First-principles data

Formula, Space group, System, Functional, Remark, Result, measured
(1 0 0)-oriented ScHfTaO6 surface, P4_2nm, 9.6 Å thick film, r²SCAN+D3(BJ)-ATM, -, surface energy 1.50 J m-2, -
MgZn2Se2Te, Cm, -, DFT (PBEsol), -, calculated minimum vertical band gap 1.377 eV, -
(1 0 0)-oriented Al2S3 surface, C2/m, 22.3 Å thick film, r2SCAN meta-GGA, -, CBM depth below vacuum 4.33 eV, -
Hf3ZrTi2N6, P1, "neutral vacant Ti site (site 1 of 2), 36 atoms per supercell", HSE06 hybrid DFT, -, DOS within ~0.4 eV of E_F 0.229 states/eV per atom, -
(0 0 1)-oriented Pt5Ge2 surface, C2/c, 11.1 Å thick film, r2SCAN meta-GGA, -, surface energy 1.67 J m-2, -
TiRuRhAl, F-43m, -, optB88-vdW, -, DOS within ~0.4 eV of E_F 0.152 states/eV per atom, -
PdF5, C2/c, "neutral vacant F site (site 2 of 3), 36-site supercell, μ_Pd at the Pd-rich limit", MACE-MPA-0 (machine-learned potential), doubtful: it includes the strain energy of another functional's geometry, ΔE_f -0.13 eV, -
(0 1 0)-oriented SrCuInSe3 surface, P2_1/m, 6.1 Å thick film, HSE06 hybrid DFT, -, mean distance to the closest neighbouring atom 2.566 Å; height difference between the highest and lowest nuclei in the film 4.930 Å; min. internuclear distance 2.315 Å, -
Y5SnTe4, I4/m, "neutral Y vacancy (next to 1 Sn and 5 Te), 30-atom cell", DFT-LDA, -, DOS within ~0.4 eV of E_F 0.390 states/eV per atom, -
Sr2IrPt3Ga4, P-4m2, "neutral Ga antisite on the Pt site (4-fold site), 30 atoms per supercell", r²SCAN+D3(BJ)+SOC, -, DOS within ~0.4 eV of E_F 0.443 states/eV per atom, -
FeCu2Al4, R-3m, "(0001) surface, 13.2 Å film", SevenNet-0 (machine-learned potential), -, surface energy 0.99 J m-2, -
BaBS3, P1, "substitutional Sr impurity at the Ba site (10-fold site), site fraction 1/6", r2SCAN meta-GGA, -, lattice parameter a 4.387 Å; lattice constant b 6.717 Å; c-axis length 9.366 Å; average of the 10 shortest interatomic distances from the doping site 3.218 Å; relative change in volume per atom -1.719 %, -
SnSi4C2Ge3, Cm, "neutral Ge antisite on the C site, 30 atoms per supercell", r2SCAN meta-GGA, -, DOS within ~0.4 eV of E_F 0.129 states/eV per atom, -
(11-20)-oriented In5NAs3Sb surface, R3m, 6.3 Å thick film, HSE06 hybrid DFT, -, E_vac − E_VBM 5.37 eV, -
Al3B2P4As, Cm, -, r²SCAN-L, doubtful: it includes the strain energy of another functional's geometry, ΔE_f -0.39 eV atom⁻¹, -
TiNb2Cu, P4mm, -, HSE06 hybrid DFT, -, DOS within ~0.4 eV of E_F 0.738 states/eV per atom, -
Pd3NiSe8, C2/m, "substitutional Cl impurity at the Se site (site 2 of 3), site fraction 1/24", OFR2, doubtful: it includes the strain energy of another functional's geometry, substitution energy -0.20 eV, -
(1 0 0)-oriented CsAlH2 surface, Cmcm, 11.9 Å thick film, vdW-DF, -, CBM depth below vacuum 1.27 eV, -
Ga2Te5, I4/m, "Ti substituting for Te (4-fold site), 1 in 40", HSE06 hybrid DFT, -, calculated widest band gap in the vicinity of the Fermi level 1.710 eV; calculated highest occupied to lowest unoccupied eigenvalue gap 1.710 eV; M_tot per cell 2 Bohr magnetons; maximum local spin moment 1.774 Bohr magnetons, "Ga2Te5 (I4/m): smallest direct gap 1.36 eV (film, optical absorption corrected for scattering)"
Zr4C2O, C2/m, -, DFT (PBEsol), -, "DOS within ~0.2 eV of E_F 0.353 states/eV per atom; modulus of rigidity (Hill average) 109.2 GPa; Hill-averaged Young's modulus 272.2 GPa; Poisson's ratio (Voigt–Reuss–Hill average) 0.247; aggregate compressional wave velocity V_P 6.914 km s⁻¹; speed of sound (shear waves, polycrystal) 4.010 km s⁻¹", -
(1 1 0)-oriented MoRu3Al2 surface, P4/mmm, 8.4 Å thick film, r2SCAN meta-GGA, -, surface energy 2.55 J m-2, -
VW2CN2, P-6m2, -, MACE-MPA-0 (machine-learned potential), -, compression modulus 338 GPa, -
Pb2AsI, R3m, "neutral As antisite on the Pb site (3-fold site), 28 atoms per supercell", r2SCAN meta-GGA, -, "avg. 1NN radial relaxation around the defect (+ outward, − inward) -0.098 Å; maximum host-atom displacement 0.121 Å", -
K3VO8, I-42m, "substitutional W impurity at the vanadium site, site fraction 1/4", r²SCAN+rVV10, -, calculated widest band gap in the vicinity of the Fermi level 1.177 eV; calculated highest occupied to lowest unoccupied eigenvalue gap 0.000 eV, -